DFT results

At the r²SCAN+rVV10 level, K2Mg3Cl8 (space group R-3m, No. 166) shows an average volume per atom of 26.0 A^3/atom.

According to r²SCAN, LaNb2C3 (space group Immm, No. 71) has an average volume per atom of 14.6 A^3/atom.

At the r²SCAN level, Cs2KYH4F2 (space group I4/mmm) shows an average volume per atom of 21.7 A^3/atom.

At the r²SCAN level, AlHfTe2 (space group P-3m1, No. 164) shows an average volume per atom of 27.2 A^3/atom.

According to r²SCAN+rVV10, Ag2HgSnTe4 (space group P3m1, No. 156) has an average volume per atom of 29.9 A^3/atom.

According to SCAN, Ba6LaO7 (space group I4/mmm, No. 139) has an average volume per atom of 20.6 A^3/atom.

According to r²SCAN, Ba2Ce4Ru11 (space group P-3m1, No. 164) has an average volume per atom of 20.4 A^3/atom.

At the r²SCAN level, CaFe2Ni3 (space group P6/mmm, No. 191) shows an average volume per atom of 14.2 A^3/atom.

At the r²SCAN level, Y2HfN3 (space group P63/mmc) shows an average volume per atom of 13.4 A^3/atom.

At the HSE level, delta-LiAlO2 shows an average volume per atom of 7.7 A^3/atom. Measurements on LiAlO2 (P41212) find a volume of 10.43 Å³/atom (345 K, diffraction).

At the r²SCAN level, Tl4S3 (space group Pnma, No. 62) shows an average volume per atom of 29.6 A^3/atom. Experimentally, Tl4S3 (P21/c) has a volume of 27.92 Å³/atom (diffraction).

At the r²SCAN level, rosiaite (PbSb2O6) shows an average volume per atom of 14.7 A^3/atom. Experiment gives it a volume of 14.54 Å³/atom (diffraction).